HgTi2N2Cl4 in P21/c / DFT-HSE06 / theoretical bandgap energy 1.59 eV
YTa4Se4S4 in F-43m, cubic / DFT-PBE / theoretical bandgap energy 0.00 eV
Sr7V2H2O9 in Immm, orthorhombic / DFT-r2SCAN / theoretical bandgap energy 0.92 eV
Tl2Pb6Sb4Te7 in R-3m, rhombohedral, ISPIN = 1 / r2SCAN+rVV10 / theoretical bandgap energy 0.00 eV
Cs2CaSnBr6 in Fm-3m, cubic / an optimally tuned hybrid with spin-orbit coupling / theoretical bandgap energy 5.08 eV
V3Co2N in P4132, cubic / DFT-PBEsol / theoretical bandgap energy 0.00 eV
CsLa2CuSe6 in C2/m, monoclinic / DFT-HSE06 / theoretical bandgap energy 0.72 eV
CsMgAuSe2 in Cmme / DFT-r2SCAN / theoretical bandgap energy 2.63 eV
Cs2LiCo(CN)6 in Fm-3m, cubic / DFT-r2SCAN / theoretical bandgap energy 4.80 eV
Rb2KInF6 in I4/m / DFT-HSE06 / theoretical bandgap energy 7.56 eV
tetragonal SrCuO2 / HSE06+D3 / theoretical bandgap energy 2.19 eV; vs measured: SrCuO2 (phase not stated): optical gap 1.8 eV (charge-transfer gap)
BeGaAsTe in Pca21, orthorhombic / DFT-HSE06 / theoretical bandgap energy 2.05 eV
NiGeS in Pca21, orthorhombic / r2SCAN+rVV10 / theoretical bandgap energy 0.18 eV
Na3AlCr2O6 in Cm, monoclinic / DFT-PBE / theoretical bandgap energy 2.33 eV
Cu2ZnAl2 in P-3m1, trigonal / DFT-r2SCAN / theoretical bandgap energy 0.00 eV
NaNbSe2 in R3m, rhombohedral / DFT-HSE06 / theoretical bandgap energy 0.99 eV
KLiMgAs2 in I-4m2, tetragonal / DFT-HSE06 / theoretical bandgap energy 0.40 eV
Cs5(O2)2(OH)3·H2O in P1, triclinic / DFT-HSE06 / theoretical bandgap energy 2.07 eV
BiSI in I41md, tetragonal / DFT-HSE06 / theoretical bandgap energy 2.48 eV; vs measured: BiSI (Pnma): band gap 1.5 eV (powder, room-temperature diffuse reflectance)
Rb2WI2Br4 in I4/mmm, tetragonal / r2SCAN+U+rVV10 / theoretical bandgap energy 1.34 eV
Rb4Co3F12 in C2/m, monoclinic / r2SCAN+U / theoretical bandgap energy 1.59 eV
Na5LiBi2 in R3m / r2SCAN+rVV10 / theoretical bandgap energy 0.42 eV
YNbN2I2 in C2/m / DFT-HSE06 / theoretical bandgap energy 2.71 eV
Li2AuP in P63/mmc, hexagonal / HSEsol / theoretical bandgap energy 0.00 eV